{"compound": "NaCl-type mercury polonide", "method": "DFT (r2SCAN)", "magnetization M [Bohr magnetons per atom]": 0.00}
{"compound": "tetragonal Cu2USi2", "space_group": "I4/mmm, No. 139", "method": "DFT (r2SCAN)", "magnetization M [Bohr magnetons per atom]": 0.00, "measured": "saturation moment per atom = 0.31 μB (single crystal, 4.2 K, magnetisation)"}